First-principles data

Q: What does r2SCAN give for KBa3Ge4 (space group Pmm2)?
A: The net magnetization is 0.00 Bohr magnetons per atom.

Task: estimate the HSE06 result for Ba₂YAuO₆ (space group Fm3̄m, No. 225).
Answer: computed E_g 3.39 eV

Q: What does r2SCAN give for TiSnO₄ (space group Cmmm, No. 65) (remark: without LO-TO splitting)?
A: The highest phonon wavenumber at q = 0 (without LO–TO splitting) is 784 cm-1.

Q: What does r2SCAN give for chromic anhydride (space group Ama2, No. 40)?
A: The theoretical density is 2.82 g/cc, the energy above the convex hull of competing phases is 38 meV/atom and the cohesive energy per atom is 4.64 eV/atom.
Experiment gives CrO3 (Ama2) a density of 2.81 g/cm³ (orthorhombic) and a cohesive energy of 1733.6 kJ/mol, or 4.4919 eV per atom (298.15 K, atomisation enthalpy at 298 K).

Task: estimate the r2SCAN result for Heusler Ni₂FeAl.
Answer: maximum local moment m_max 3.09 μB, magnetic polarization J 0.94 T, Fermi-level spin polarization magnitude 63 % and min(E_non-FM) − E_FM 16 meV per magnetic atom

Q: What does r2SCAN give for KBaScF₆ (space group F4̄3m, No. 216)?
A: The formation enthalpy is -3.91 eV/atom.

Q: What does r2SCAN+rVV10 give for AgSbP₂Se₆ (space group P2₁, No. 4)?
A: The net magnetization is 0.00 Bohr magnetons per atom.

Task: estimate the r2SCAN+D4 result for silver sulfocyanide (space group C2/m, No. 12).
Answer: computed E_g 2.37 eV
Experimentally, AgSCN (C2/c) has a band gap of 3.4 eV (powder, nanostructure, diffuse reflectance).